* LaIrCu in Pnma: r²SCAN heat of formation -0.44 eV/atom
* Sc2S3 (scandium sesquisulfide) in Fddd, no. 70: HSE06 computed electronic band gap 1.92 eV [experiment: band gap = 2.53 eV (powder, diffuse reflection spectroscopy)]
* SnBi4S7 in P-3m1, no. 164: HSE06+D3 heat of formation -0.39 eV/atom
* ZnAlON in Pmc21: HSE06 lattice thermal conductivity along the most conductive direction at room temperature from the Boltzmann transport equation with HSE06 29.93 W/m-K
* GaZnTlO4 in R3m, no. 160: an optimally tuned hybrid (PBE-based, with a spin-orbit correction) min. direct gap minus E_g (optimally tuned hybrid DFT) 0.00 eV
* C14 Mn2Nb: r²SCAN, from the optical spectrum plasma frequency ω_p of the free electrons 1.97 eV
* T′-La-438: Boltzmann equation in r²SCAN+U (remark: without scattering by spins) lattice thermal conductivity anisotropy κ_max/κ_min at room temperature (r2SCAN+U, BTE) 1.87, lowest directional κ_L at room temperature (r2SCAN+U, phonon BTE) 3.25 W/m-K, r2SCAN+U direction-averaged lattice thermal conductivity κ_L at room temperature 5.14 W/m-K
* GaPd2Te in Pmmn, no. 59, (001)-oriented surface: r²SCAN surface energy γ 0.42 J/m²
* GaMgCuTe3 in Cm, no. 8: r²SCAN+rVV10 incompressibility 49 GPa
* GaAu3Pd4 in I4/mmm, no. 139: r²SCAN+rVV10 incompressibility 179 GPa
* AlInSeS2 in Cmc2_1, no. 36: r²SCAN ρ_calc 3.90 g/cm3, energy relative to competing phases 28 meV per atom, cohesion energy 3.84 eV/atom
* LiCdInSe3 in Cm: r²SCAN+rVV10 incompressibility 40 GPa